Calculations on trigonal GaSiCN (No. 156) with HSE yield a theoretical band gap of 4.10 eV.
With HSE06+D3, we obtain for rhombohedral NF₃ (No. 160) a theoretical band gap of 9.24 eV.
Calculations on tetragonal SrAuAl₃ (No. 107) with r²SCAN yield a theoretical band gap of 0.00 eV.
Calculations on rhombohedral BiSbSe₃ (No. 160) with HSE yield a theoretical band gap of 0.59 eV.
Calculations on monoclinic ordered RbSn₀.₅Si₀.₅Te₂ (No. 14) with r2SCAN+rVV10 yield a theoretical band gap of 1.50 eV.
Calculations on orthorhombic TaO₂Br (No. 63) with DD-RSH-CAM with spin-orbit coupling yield a theoretical band gap of 4.02 eV.
With GGA-PBEsol, we obtain for cubic RuRhAl₂ (No. 225) a theoretical band gap of 0.00 eV.
Calculations on AgHgZnInSeS3 (P1) with HSEsol yield a theoretical band gap of 1.23 eV.
Calculations on orthorhombic Rb₂SnTe₄ (No. 62) with r²SCAN yield a theoretical band gap of 0.90 eV.
Calculations on alpha-VIr (Cmmm) with r²SCAN yield a theoretical band gap of 0.00 eV.
With HSE, we obtain for Sn3As4 (P-43m) a theoretical band gap of 1.04 eV.
Calculations on trigonal Sc₂C (No. 164) with HSE yield a theoretical band gap of 0.00 eV.
With DD-RSH-CAM with spin-orbit coupling, we obtain for monoclinic LiSrCuSiS₄ (No. 7) a theoretical band gap of 4.47 eV.
Calculations on Zn2HfTiN4 (Pmn21) with DD-RSH-CAM with spin-orbit coupling yield a theoretical band gap of 4.19 eV.
Calculations on monoclinic ordered AgInSe₀.₅S₁.₅ (No. 5) with r2SCAN+rVV10 yield a theoretical band gap of 0.69 eV.
Calculations on Se8S (P1) with HSE yield a theoretical band gap of 2.02 eV.
With HSE, we obtain for tetragonal LiBeP (No. 129) a theoretical band gap of 1.77 eV.
With HSE, we obtain for monoclinic Bi₆Mo₂TeO₁₈ (No. 7) a theoretical band gap of 3.09 eV.
With HSE, we obtain for tetragonal Be₃CoS₄ (No. 121) a theoretical band gap of 3.13 eV.
With r2SCANh, we obtain for monoclinic Li₂VO₃ (No. 12) a theoretical band gap of 2.28 eV.
Calculations on NdRhSe3 (Cmcm) with r²SCAN (remark: 4f levels left out) yield a theoretical band gap of 0.00 eV.
With r²SCAN, we obtain for tetragonal Mn₂FeH₅ (No. 129) a theoretical band gap of 0.00 eV.
With HSE, we obtain for γ-TaON a theoretical band gap of 3.40 eV. Measurements on it find a band gap of 2.03 eV (powder, optical).
Calculations on trigonal Sb(BO₃)(TeO₃) (No. 143) with r2SCAN+rVV10 yield a theoretical band gap of 3.33 eV.